{"compound": "tetragonal UPt2Ge2", "space_group": "P4/nmm", "method": "LDA", "remark": "doubtful: it includes the strain energy of another functional's geometry", "formation energy [eV/atom]": -0.45}
{"compound": "Ti4Se3S", "space_group": "C2", "method": "revTPSS", "remark": "doubtful: it includes the strain energy of another functional's geometry", "formation energy [eV/atom]": -1.32}
{"compound": "triclinic Cu2SnSiBr12", "space_group": "P-1", "method": "r²SCAN", "formation energy [eV/atom]": -0.61}
{"compound": "BaYCu2Pb2", "space_group": "P-3m1", "method": "PET-OMat-S (machine-learned potential)", "formation energy [eV/atom]": -0.37}
{"compound": "orthorhombic ScPdGa", "space_group": "Pnma", "method": "SevenNet-l3i5 (machine-learned potential)", "formation energy [eV/atom]": -0.85}
{"compound": "monoclinic SnGe2S4Te2", "space_group": "Cm", "method": "rVV10", "formation energy [eV/atom]": -0.19}
{"compound": "monoclinic Fe2CoPd3", "space_group": "P2/m", "method": "PBEsol", "formation energy [eV/atom]": 0.00}
{"compound": "Ti5Mn4Cu", "space_group": "P4/mmm", "method": "MACE-MPA-0 (machine-learned potential)", "formation energy [eV/atom]": -0.28}
{"compound": "B2 NiHf", "space_group": "Pm-3m", "method": "r²SCAN", "formation energy [eV/atom]": -0.39, "experiment": "NiHf (Cmcm): formation enthalpy -96.6 kJ/mol, or -0.5006 eV/atom (298 K, direct synthesis calorimetry)"}
{"compound": "tetragonal YPt2Ge2", "space_group": "P4/nmm", "method": "PBEsol", "formation energy [eV/atom]": -0.91}
{"compound": "monoclinic HfZr2TiTe8", "space_group": "P2/m", "method": "rVV10", "formation energy [eV/atom]": -0.77}
{"compound": "orthorhombic RaAg2SiTe4", "space_group": "I222", "method": "PBEsol", "formation energy [eV/atom]": -0.46}